Calculated properties

As measured, bulk TeO2 (P41212) has an optical gap of 3.5 eV. hybrid DFT (HSE06) gives the (101) surface plane of α-TeO2 [P4_12_12, no. 92] (slab thickness = 8.1 Å) a calculated bandgap of 3.44 eV.

r²SCAN+D3(BJ)+SOC predicts that the (100) surface plane of Sn4AgSe5 [I4/m, no. 87] (slab thickness = 9.2 Å) has a calculated bandgap of 0.00 eV.

DFT (PBEsol) predicts that PuOBr [P4/nmm, no. 129] (remark: doubtful) has a calculated bandgap of 0.00 eV.

hybrid DFT (HSE06) predicts that PbSn4In3Co4 [Amm2, no. 38] has a calculated bandgap of 0.00 eV.

As measured, bulk PbSeO4 (P21/c) has a band gap of 4.3 eV (powder, diffuse reflectance). HISS+SOC predicts that the (001) surface plane of monazite-type PbSeO4 (slab thickness = 3.5 Å) has a calculated bandgap of 5.53 eV.

hybrid DFT (HSE06) gives the (10-11) surface plane of Mg2SrAs2 [P-3m1, no. 164] (slab thickness = 16.9 Å) a calculated bandgap of 2.03 eV.

HISS+SOC gives the (110) surface plane of BiAgF4 [I4_1md, no. 109] (slab thickness = 10.8 Å) a calculated bandgap of 4.86 eV.

hybrid DFT (HSE06) gives NiSr2 [P-1, no. 2] a calculated bandgap of 0.00 eV.

DFT (r2SCAN) gives a (110)-oriented film of MgC2 (film thickness ~14 Å) a calculated bandgap of 2.65 eV.

hybrid DFT (HSE06) gives the (10-10) surface plane of In3Ir2Sc3 [P-62m, no. 189] (slab thickness = 6.4 Å) a calculated bandgap of 0.00 eV.

HSEsol gives BiSr2I [R-3m, no. 166] a calculated bandgap of 1.48 eV.

hybrid DFT (HSE06) gives the (010) surface plane of Hf6CN5 [Cmmm, no. 65] (slab thickness = 6.8 Å) a calculated bandgap of 0.00 eV.

DFT (PBEsol) predicts that Ga4ZnPd3Sr2 [P-4m2, no. 115] has a calculated bandgap of 0.00 eV.

PBEsol+SOC predicts that Fe5Mn3 [Pmm2, no. 25] has a calculated bandgap of 0.00 eV.

hybrid DFT (HSE06) gives Co4La2SiGeN2 [Amm2, no. 38] a calculated bandgap of 0.00 eV.

DFT (PBEsol) gives GaBi3 [Pm-3m] a calculated bandgap of 0.00 eV.

r²SCAN+SOC gives the (110) surface plane of CuPdSc2 [P4/mmm, no. 123] (slab thickness = 6.9 Å) a calculated bandgap of 0.00 eV.

hybrid DFT (HSE06) gives ZnTi2Ge3 [Amm2, no. 38] a calculated bandgap of 0.00 eV.

v2-sregTM predicts that Sr2Cu3S2O3 [Imm2] has a calculated bandgap of 0.00 eV.

hybrid DFT (HSE06) gives the (11-20) surface plane of AlMn4C2As [P-6m2, no. 187] (slab thickness = 4.4 Å) a calculated bandgap of 0.00 eV.

MS-PBEl gives the (100) surface plane of BiSnPt2 [Pmmn, no. 59] (slab thickness = 8.4 Å) a calculated bandgap of 0.00 eV.

hybrid DFT (HSE06) gives Co2NiGa3 [P-3m1] a calculated bandgap of 0.00 eV.

PBEsol+SOC gives a (10-10)-oriented film of Sn3Ni2RhLa3 (around 13 Å in thickness, indices relative to the ordered structure's axes) a calculated bandgap of 0.00 eV.

HSEsol predicts that a 2D form of BiYO2I2 [P4mm, no. 99] (3L) has a calculated bandgap of 1.82 eV.